Calculated properties

3R-MoS2 (R3m); rev-vdW-DF2; hole mass (harmonic mean over directions) 0.751 m_e; vs experimental value: MoS2 (2H, P63/mmc): hole mass = 0.8 m_e (in the basal plane, 20 K, ARPES)